First-principles data

At the PBE level, GaAlNSb (#156) shows a mean atomic volume of 19.2 Å³/atom.
According to PBE+D3, BC<sub>2</sub>N (#25) (ε_[010] = +4.5%, uniaxial) has a calculated energy gap of 1.38 eV. When unstrained BC2N (phase not stated) is measured, the band gap is 2.0 eV.
According to PW91, ordered Ga<sub>0.5</sub>Al<sub>0.5</sub>P (#156) has a mean atomic volume of 21.2 Å³/atom.
At the PBEsol level, Co<sub>2</sub>Cu<sub>3</sub>Al<sub>3</sub> (#187) (constrained to the Rh<sub>2</sub>Cu<sub>3</sub>Al<sub>3</sub> lattice) shows an average DOS within approximately ±0.2 eV of the Fermi level of 0.737 states/eV per atom, a spin polarization near the Fermi level of -15.71 % and a maximum site-projected spin moment of 0.689 μ_B.
At the PBE level, L12 LuGa<sub>3</sub> (ε_[111] = +4.5%, uniaxial) (remark: without LO-TO splitting) shows an ω<sub>max</sub>(Γ) of 176 cm-1.
According to PET-OMAD-S (machine-learned potential), MgCd4S4Se (I-4m2) has a mean atomic volume of 24.9 Å³/atom.
At the PBE+U level, Eu<sub>2</sub>Pt<sub>9</sub>Ga (#65) shows a lattice parameter a of 5.531 Å, a unit-cell parameter b of 9.284 Å and a lattice constant c of 8.825 Å.
At the PBEsol level, rutile GeO2 (P42/mnm) (remark: doubtful) shows a mean clamped-ion dielectric constant of 4.714 and a long-wavelength refractive index n<sub>∞</sub> averaged over polarisation directions of 2.171. Experiment gives it an electronic permittivity of 4.4 (along c) and a refractive index of 2.05 (tetragonal, rutile).